fluorite IrO2 by GGA-PBEsol => volume 9.8 Å³/atom; vs measured: IrO2 (P42/mnm): volume 10.68 Å³/atom (diffraction)
MgCdZn2S4 in Pm, +3% biaxial strain in the (001) plane by PET-MAD-S 1.6 (machine-learned potential) => volume 22.4 Å³/atom
BSb in F-43m, No. 216 by revPBE => volume 18.5 Å³/atom
Si5C4Ge in Cm, No. 8, -0.5% uniaxial strain along [100] by PET-OMAD-S (machine-learned potential) => volume 11.9 Å³/atom
Cs2AuAsCl6 in Fm-3m, No. 225 by GGA-PBEsol => volume 27.1 Å³/atom
MgCd2 in Fd-3m, No. 227 by LDA => volume 20.5 Å³/atom
Fe7Co in C2/m, No. 12 by MACE-MPA-0 (machine-learned potential) => volume 11.8 Å³/atom
Co4HfNbSi4 in Cmmm, No. 65 by LDA => volume 12.5 Å³/atom
Ni2GeSi in P2_1/m, No. 11 by PET-OMat-S (machine-learned potential) => volume 12.9 Å³/atom
TaNbSe5 in I4mm, No. 107 by GGA-PBEsol => volume 38.9 Å³/atom
LiNbO3 in R-3c, No. 167, at 16 GPa by PET-OMAD-S (machine-learned potential) => volume 9.7 Å³/atom; vs measured: LiNbO3 (R-3c) at ambient pressure: volume 10.29 Å³/atom (diffraction)
GeSb2Se4 in I-4m2 by LAK => volume 27.7 Å³/atom
Bi4PO4Cl in C2/m, No. 12 by GGA-PBE => volume 19.5 Å³/atom
MgSiO3 in R3c, +1.5% uniaxial strain along [0001] by rigid-ion Morse (force field) => volume 9.0 Å³/atom; vs measured: unstrained MgSiO3 (Pbca): volume 10.42 Å³/atom (diffraction)
TiFe6Ge6 in P6/mmm, No. 191 by GGA-PBE => volume 13.5 Å³/atom; vs measured: volume 13.37 Å³/atom (diffraction)
coesite (SiO2), -1.5% biaxial strain in the (001) plane by MACE-MPA-0 (machine-learned potential) => volume 11.6 Å³/atom; vs measured: unstrained SiO2 (C2/c): volume 11.39 Å³/atom (diffraction)
niccolite (NiAs) by GGA-PBEsol => volume 13.9 Å³/atom; vs measured: volume 14.07 Å³/atom (diffraction)
SnGe7 in Pmm2, No. 25, +0.8% biaxial strain in the (001) plane by PET-OMat-S (machine-learned potential) => volume 25.8 Å³/atom
S in P3121 by r²SCAN+D4 => volume 25.3 Å³/atom; vs measured: S (Fddd): volume 25.32 Å³/atom (diffraction)
MgCuAl4O8 in F-43m by MACE-MPA-0 (machine-learned potential) => volume 9.8 Å³/atom
Ga2SeS in P6_3mc, No. 186, +2% uniaxial strain along [1-100] by SevenNet-l3i5+D3(BJ) (machine-learned potential) => volume 23.3 Å³/atom
InGa2P3 in Cmc2_1, No. 36, -1% uniaxial strain along [100] by GGA-PBE => volume 22.4 Å³/atom
TaTiSi2 in Cmmm, -2% biaxial strain in the (001) plane by GGA-PBEsol => volume 14.6 Å³/atom
Ba3ZrTi2O9 in Amm2, No. 38, -1% biaxial strain in the (001) plane by GGA-PBEsol => volume 13.0 Å³/atom